Task: estimate the r2SCAN+rVV10 result for CdSnSbP (space group I2_12_12_1).
Answer: volume per atom 29.5 A^3/atom

Task: estimate the r²SCAN result for weberite-type Ag2ZnAlF7.
Answer: volume per atom 12.6 A^3/atom

Q: What does r2SCAN+rVV10 give for BaCa2Ga2Al3 (space group P6_3/mmc)?
A: The volume per atom is 24.0 A^3/atom.

Q: What does r2SCAN+rVV10 give for Bi2WO6 (space group Aea2)?
A: The volume per atom is 13.6 A^3/atom.
In the lab, Bi2WO6 (Pca21) shows a volume of 13.55 Å³/atom (diffraction).

Q: What does r²SCAN give for Hf6Al7 (space group R-3m)?
A: The volume per atom is 18.2 A^3/atom.

Task: estimate the r²SCAN result for LuPt2Si (space group Pnma).
Answer: volume per atom 16.8 A^3/atom

Q: What does HSE06 give for Li2TiF6 (space group P4_2/mnm)?
A: The volume per atom is 10.8 A^3/atom.
Measurements on it find a volume of 10.64 Å³/atom (diffraction).

Task: estimate the r2SCAN+rVV10 result for LiH5C3O4 (space group P2_1/c).
Answer: volume per atom 8.3 A^3/atom

Q: What does r²SCAN give for V2In (space group I4/mmm)?
A: The volume per atom is 16.4 A^3/atom.

Task: estimate the r²SCAN result for Sr2ZnWO6 (space group P2_1/c).
Answer: volume per atom 12.5 A^3/atom
Experiment gives it a volume of 12.52 Å³/atom (diffraction).

Task: estimate the r²SCAN result for YWB4 (space group Immm).
Answer: volume per atom 10.0 A^3/atom

Task: estimate the r2SCAN+rVV10 result for fcc Mg.
Answer: volume per atom 22.6 A^3/atom
Measurements on Mg (P63/mmc) find a volume of 23.79 Å³/atom (diffraction).

Task: estimate the revTPSS result for Pt2Au (space group P-3m1).
Answer: volume per atom 15.6 A^3/atom

Q: What does r2SCAN+U give for Cu16FeIn7O32 (space group C2)?
A: The volume per atom is 10.2 A^3/atom.

Task: estimate the r2SCAN+U result for trirutile Cr2TeO6.
Answer: volume per atom 10.4 A^3/atom
In the lab, Cr2TeO6 (P42/mnm) shows a volume of 10.35 Å³/atom (diffraction).

Q: What does r2SCAN+rVV10 give for SrSn3Se4 (space group R-3m)?
A: The volume per atom is 28.0 A^3/atom.